Computed values

According to DFT-LDA, HgTiO3 [R-3c] has a cell volume per atom of 11.0 A^3/atom.
According to GGA-PBE, Cs$_{2}$NaInSb$_{2}$ [No. 72] has a cell volume per atom of 40.8 A^3/atom.
According to r²SCAN+rVV10, Ti$_{2}$Te$_{2}$S [No. 166] has a cell volume per atom of 22.1 A^3/atom.
At the HSE level, Al$_{4}$P$_{2}$Se$_{3}$ [No. 9] shows a cell volume per atom of 23.2 A^3/atom.
According to GGA-PBE, KNdTe$_{2}$ [No. 227] has a cell volume per atom of 37.8 A^3/atom. In experiments on KNdTe2 (R-3m), the volume is 36.97 Å³/atom (diffraction).
At the r²SCAN level, Gd2CuO4 [P21/c] shows a cell volume per atom of 12.9 A^3/atom. In experiments on Gd2CuO4 (I4/mmm), the volume is 12.85 Å³/atom (diffraction).
According to r²SCAN, LuB4 [P4/mbm] has a cell volume per atom of 9.8 A^3/atom.
At the r²SCAN+rVV10 level, TaMoTe4 [Pm] shows a cell volume per atom of 26.1 A^3/atom.
At the r²SCAN+U level, MnB2O4 [Ama2] shows a cell volume per atom of 8.4 A^3/atom.
According to HSE, BaMg$_{2}$As$_{2}$ [No. 139] has a cell volume per atom of 25.8 A^3/atom.
At the r²SCAN level, BaC$_{4}$ [No. 63] shows a cell volume per atom of 15.1 A^3/atom.
According to r²SCAN, Hf$_{5}$Mn$_{3}$Ir$_{2}$ [No. 166] has a cell volume per atom of 16.3 A^3/atom.
At the r²SCAN level, VWNi6 [P4/mmm] shows a cell volume per atom of 11.2 A^3/atom.
At the r²SCAN level, KZnVO$_{4}$ [No. 9] shows a cell volume per atom of 16.1 A^3/atom.
At the r²SCAN level, Mg$_{2}$Zn$_{3}$Ga [No. 194] shows a cell volume per atom of 16.5 A^3/atom.
At the HSE level, BaGeWN4 [I-4] shows a cell volume per atom of 18.7 A^3/atom.
According to rev-vdW-DF2, LiGaSe2 [Pmc21] has a cell volume per atom of 23.5 A^3/atom. Measurements on LiGaSe2 (Pna21) find a volume of 22.98 Å³/atom (diffraction).
At the r²SCAN+U level, NaMn$_{4}$O$_{8}$ [No. 1] shows a cell volume per atom of 10.6 A^3/atom.
According to r²SCAN+U+rVV10, Sr2CrRuO6 [R-3, #148] has a cell volume per atom of 11.7 A^3/atom.
According to r²SCAN, La$_{3}$MnN$_{4}$H [No. 140] has a cell volume per atom of 14.5 A^3/atom.
At the r²SCAN+rVV10 level, CsAuP$_{2}$ [No. 12] shows a cell volume per atom of 28.6 A^3/atom.
According to r²SCAN, CaCu$_{2}$Si$_{2}$ [No. 139] has a cell volume per atom of 16.1 A^3/atom. Experiment gives it a volume of 16.32 Å³/atom (diffraction).
According to r²SCAN+rVV10, K$_{2}$(SO$_{3}$F)(HSO$_{4}$)·2H$_{2}$O [No. 7] has a cell volume per atom of 12.4 A^3/atom.
At the r²SCAN level, KLiNiP2 [Cmcm] shows a cell volume per atom of 18.9 A^3/atom.